Simulation summary

* Sr3Ga2O6 (strontium gallium oxide) (I4/mmm): DFT (r2SCAN) cell volume per atom 13.7 Å^3/atom
* LiSrAs (lithium strontium arsenide) (Pnma): DFT (PBEsol) cell volume per atom 22.6 Å^3/atom; vs experimental value: volume 23.13 Å³/atom (295 K, diffraction)
* intermetallic Ru3CoAl4 (Fmmm): BEEF-vdW cell volume per atom 13.2 Å^3/atom
* Al1 Ga1 Rh1 Ru1 Ta2 (Amm2): r²SCAN+SOC cell volume per atom 15.1 Å^3/atom
* ordered CdSe0.6Te0.4 (I-4m2): PET-OMat-S (machine-learned potential) cell volume per atom 32.4 Å^3/atom
* intermetallic CaRhBi2 (P4/nmm): PET-OMat-S (machine-learned potential) cell volume per atom 26.4 Å^3/atom
* ordered Mo2.5W0.5Si (P-4m2): MS2 cell volume per atom 14.5 Å^3/atom
* Sr8BiSb2AsBr4 (Pm): MACE-MPA-0 (machine-learned potential) cell volume per atom 37.3 Å^3/atom
* intermetallic FrK2Ag3Bi2 (R-3m): PET-MAD-S 1.6 (machine-learned potential) cell volume per atom 35.1 Å^3/atom
* ordered In0.2Al0.8N (I4/m): DFT (r2SCAN) cell volume per atom 9.2 Å^3/atom
* CaNiPd3Ga6 (P-6m2): hybrid DFT (HSE06) cell volume per atom 16.4 Å^3/atom
* intermetallic Ta4VMo (P4/mmm): PET-MAD-S 1.6 (machine-learned potential) cell volume per atom 17.0 Å^3/atom